According to DFT-r2SCAN, ScGe2TaO8 [I-4, #82] has a volume per atom of 10 A^3/atom.
According to r2SCAN+rVV10, AlZrSe [P4/nmm, #129] has a volume per atom of 20 A^3/atom.
According to GFN1-xTB (tight binding), SnPb3Se4 [R-3m, #166] (under biaxial strain of -1% in the (0001) plane) has a volume per atom of 25 A^3/atom.
According to r2SCAN+D3(BJ)-ATM, AlInBeTeSe3 [P1, #1] has a volume per atom of 26 A^3/atom.
At the PET-MAD-S 1.6 (machine-learned potential) level, TaLaBa2O6 [C2/m, #12] (at p = 2.5 GPa) shows a volume per atom of 16 A^3/atom.
At the r2SCAN-L level, Sc2GeC [R3m] shows a volume per atom of 17 A^3/atom.
At the DFT-r2SCAN level, InScN2 [P2/m, #10] shows a volume per atom of 12 A^3/atom.
According to MEAM (force field), copper (Cu) (ε_[001] = -1%, uniaxial) has a volume per atom of 12 A^3/atom. In experiments on unstrained Cu (Fm-3m), the volume is 11.81 Å³/atom (diffraction).
At the MS-PBEl level, ZnLiNO4 [I-4, #82] shows a volume per atom of 11 A^3/atom.
According to TPSS, CrB-type calcium monosilicide [Cmcm, #63] has a volume per atom of 24 A^3/atom. In experiments on CaSi (Cmcm), the volume is 24.22 Å³/atom (diffraction).
At the DFT-PBEsol level, AlB6N4P3 [R3m, #160] (under biaxial strain of +3% in the (0001) plane) shows a volume per atom of 9 A^3/atom.
At the SevenNet-0 (machine-learned potential) level, NiRuP [F-43m, #216] shows a volume per atom of 13 A^3/atom.
At the revTPSS level, CaIrRuSn2 [I-4m2] shows a volume per atom of 21 A^3/atom.
At the PET-OMat-S (machine-learned potential) level, plutonium(III) chloride (PuCl3) [P63/m, #176] (under biaxial strain of +1.5% in the (0001) plane) shows a volume per atom of 26 A^3/atom. Measurements on unstrained PuCl3 (P63/m) find a volume of 24.99 Å³/atom (diffraction).
At the HSE03 level, Pt2HfGe3 [Pm, #6] shows a volume per atom of 19 A^3/atom.
According to SevenNet-l3i5+D3(BJ) (machine-learned potential), AlInSe3 [C2/m, #12] (at p = 6 GPa) (remark: doubtful: it relaxed to a cell whose proportions differ from the given one's by over 8%) has a volume per atom of 22 A^3/atom.
At the DFT-HSE06 level, Ni3La2Ge [R-3m, #166] (remark: doubtful: it relaxed to a cell whose proportions differ from the given one's by over 8%) shows a volume per atom of 18 A^3/atom.
At the BEEF-vdW level, Fe3Ge [Fm-3m] (+2.4% uniaxial strain along [111]) shows a volume per atom of 12 A^3/atom. As measured, unstrained Fe3Ge (P63/mmc) has a volume of 12.21 Å³/atom (diffraction).
At the PET-OMat-S+D3(BJ) (machine-learned potential) level, NbCrSr2O6 [C2/m, #12] (ε_[010] = +3%, uniaxial) (remark: not the ground state) shows a volume per atom of 13 A^3/atom.
According to PET-MAD-S 1.6 (machine-learned potential), CdCu2GeSSe3 [Cm, #8] (at p = 3 GPa) has a volume per atom of 21 A^3/atom.
According to HISS, Ge5C [P21, #4] (ε_[010] = +1.5%, uniaxial) (remark: doubtful: it relaxed to a cell whose proportions differ from the given one's by over 8%) has a volume per atom of 17 A^3/atom.
According to N12, Zr2O [Pnnm, #58] has a volume per atom of 16 A^3/atom.
According to BEEF-vdW, SnAgCa [C2, #5] has a volume per atom of 26 A^3/atom.
According to DFT-PBEsol, SnAl2PbO6 [Amm2, #38] has a volume per atom of 11 A^3/atom.
According to DFT-HSE06, HAlS2 [R3m, #160] has a volume per atom of 17 A^3/atom.
At the AM05 level, MgLiCsO2 [C2/m, #12] shows a volume per atom of 15 A^3/atom.
At the r2SCAN+rVV10 level, Al2MnTe4 [I-42m, #121] shows a volume per atom of 31 A^3/atom.
At the MS1 level, Al2InAsP2 [P3m1, #156] shows a volume per atom of 23 A^3/atom.
According to MS-B86bl, PtTi3 [Pm-3n, #223] has a volume per atom of 16 A^3/atom. As measured, it has a volume of 15.91 Å³/atom (diffraction).
At the HSEsol level, Al3CuNiPt [P4mm, #99] shows a volume per atom of 13 A^3/atom.
At the DFT-r2SCAN level, CsBrF2 [R-3m, #166] (under biaxial strain of +0.75% in the (0001) plane) shows a volume per atom of 24 A^3/atom.
According to DFT-r2SCAN, NiAg7 [Fm-3m] has a volume per atom of 16 A^3/atom.